DFT results

We ran MS2 on zinc-blende ScN in F-43m and found that its volume per atom is 15 A^3/atom. As measured, ScN (Fm-3m) has a volume of 11.46 Å³/atom (diffraction). We ran r2SCAN on SnHg3S4 in Cmmm and found that its volume per atom is 22 A^3/atom. We ran rigid-ion Morse (force field) on TiSrO3 in P4/mbm and found that its volume per atom is 12 A^3/atom. As measured, TiSrO3 (Pm-3m) has a volume of 11.91 Å³/atom (diffraction). When AuPt7 in Fm-3m is calculated with EAM (force field), the volume per atom is 15 A^3/atom.